compound & space group & case & method & remark & result & expt. \\
\hline
ordered In0.5Ga0.5Se & P-6m2 & - & HSE06@PBE & - & calculated band gap 1.07 eV & - \\
Ga3AlN3P & P3m1 & - & vdW-DF-C09 & - & calculated band gap 0.00 eV & - \\
Ge2S5SbSc & - & freestanding sheet & HSE06 & doubtful & electron affinity (EA) 5.42 eV & - \\
vacancy-ordered double perovskite rubidium hexachloroplatinate(IV) & Fm-3m & - & PBEsol & - & volume per atom 26.8 Å3/atom & volume = 26.81 Å³/atom (diffraction) \\
AlSb3Sc2 & P-6m2 & - & SevenNet-l3i5 (machine-learned potential) & - & lowest zone-center optical phonon frequency (negative if imaginary) 51.85 cm^-1 & - \\
MoN2Zr & P-6m2 & - & MACE-MPA-0 (machine-learned potential) & doubtful: it relaxed to a cell whose proportions differ from the given one's by over 8% & lowest zone-center optical phonon frequency (negative if imaginary) -87.67 cm^-1 & - \\
mercury dichloride (HgCl2) & - & freestanding sheet & PBE0@PBE & - & electron affinity (EA) 4.26 eV & - \\
MoNb2W2 & Cm & +3% biaxial strain in the (001) plane & r2SCAN & - & volume per atom 17.1 Å3/atom & - \\
AgAuBa2Bi2 & P-6m2 & - & PET-OMat-S (machine-learned potential) & - & E_f -0.70 eV/atom & - \\
Ge5Si9 & R3m & -0.5% biaxial strain in the (10-10) plane & PBEsol & - & calculated band gap 0.20 eV & - \\
In2LaO6Y & P3m1 & - & MACE-MPA-0 (machine-learned potential) & - & volume per atom 14.0 Å3/atom & - \\
HfTa3 & Cmmm & - & PBEsol & - & unit cell dimension a 3.298 angstrom; b 4.732 angstrom; cell length c 9.466 angstrom; ρ 16.22 g/cm³; mean nearest-neighbour (NN) spacing 2.822 angstrom; shortest Ta–X distance (X in the first shell) 2.801 angstrom & - \\
1T-titanium ditelluride & P-3m1 & -2.4% biaxial strain in the (0001) plane, other dimensions held & LDA & - & density of states N(E) averaged over approximately EF ± 0.2 eV 0.501 states/eV per atom; average Fermi velocity 4.488 10⁵ m/s & - \\
Ag2MoO6Re & R-3 & - & PBE & - & density of states N(E) averaged over approximately EF ± 0.2 eV 0.290 states/eV per atom & - \\
ordered ZnTe0.5S0.25Se0.25 & P1 & - & PBE+D4 & - & hole effective mass mh* harmonically averaged over directions 0.218 mₑ & - \\
Mo3Ag & P2/m & -1.5% uniaxial strain along [100] & RPBE & - & volume per atom 16.4 Å3/atom & - \\
2H-CuGaO2 & P63/mmc & -1% biaxial strain in the (0001) plane & GW (G₀W₀@PBE) & - & calculated smallest valence-to-conduction band gap at the same k-point 2.704 eV & CuGaO2 (Pna21): optical gap = 1.47 eV (at an unstated temperature, by diffuse reflectance, on a powder) \\
GeMoSiZr & Pmmm & at 12 GPa & PBE & - & calculated band gap 0.00 eV & - \\
ReS4Ti & - & freestanding sheet & PBEsol & - & WF 5.83 eV & - \\
B4GeZn & Pmmm & on the lattice of ZnB4Sn & TPSS & - & calculated band gap 0.00 eV & - \\
ordered Rb0.5K0.5NbO3 & P4/mmm & -0.8% uniaxial strain along [001] & PBE & - & electron effective mass m* 0.37 mₑ & - \\
AlGa2NSb2 & I-4m2 & on the lattice of Ga2AlNAs2 & PBE & - & mean nearest-neighbour (NN) spacing 2.259 angstrom; mean distance d_avg of the 4 nearest atoms from the Sb site 2.495 angstrom & - \\
CSi3 & P-4m2 & - & GFN1-xTB (tight binding) & - & single-crystal elastic constant C44 89.30 GPa; ν_VRH 0.278; calculated Vickers hardness (empirical relation) 10.17 GPa; vL (polycrystal) 9.370 km s⁻¹; transverse wave speed cT in a polycrystalline solid 5.198 km s⁻¹; Debye temperature (elastic) 683.6 K & - \\
Ge2Ni5Ru3Si2 & P3m1 & - & PBEsol & - & unit cell dimension a 3.996 angstrom; cell length c 10.32 angstrom; ρ 9.285 g/cm³; mean nearest-neighbour (NN) spacing 2.398 angstrom; shortest Ru–X distance (X in the first shell) 2.397 angstrom; largest Ru–ligand distance in the first coordination shell 2.888 angstrom & - \\
cupric chloride (CuCl2) & - & freestanding sheet & HSEsol & - & magnetization M 0.33 μ_B/atom & - \\
O6Si2Sn & C2 & +2.4% biaxial strain in the (100) plane & SCAN & - & electron effective mass m* 0.58 mₑ & - \\
Mn3Sn & P63/mmc & - & PBE & - & unit cell dimension a 5.446 angstrom; cell length c 4.314 angstrom; ρ 8.498 g/cm³; mean nearest-neighbour (NN) spacing 2.531 angstrom & a = 5.665, c = 4.533 Å (Ni3Sn (D0_19) type, Mn-saturated at 490-640 C, X-ray diffraction) \\
FS3ScSr2 & I4mm & - & PBE & doubtful & hole effective mass mh* harmonically averaged over directions 0.590 mₑ & - \\
ordered Hf0.25Zr0.25Ti0.5O2 & P-4m2 & -2.4% biaxial strain in the (110) plane, other dimensions held & PBEsol & without LO-TO splitting & highest Γ-point phonon frequency 737 cm^-1 & - \\
AgMo & Cmmm & +0.8% biaxial strain in the (001) plane & PBEsol & - & density of states N(E) averaged over approximately EF ± 0.2 eV 0.729 states/eV per atom; average Fermi velocity 5.497 10⁵ m/s; E(ε) − E(0) 2.179 meV/atom; mean in-plane stress (negative in compression) 2.878 GPa & - \\
Si4VW & P4/mmm & - & PBEsol & - & E_f -0.49 eV/atom & - \\
zirconium ditelluride (ZrTe2) & P-3m1 & - & PBE+D3(BJ) & - & ρ 6.758 g/cm³; mean nearest-neighbour (NN) spacing 2.888 angstrom; unit cell dimension a 3.875 angstrom; cell length c 6.545 angstrom; mean distance d_avg of the 6 nearest atoms from the Zr site 2.888 angstrom & density = 6.38 g/cm³, a = 3.95 Å (CdI2 type) \\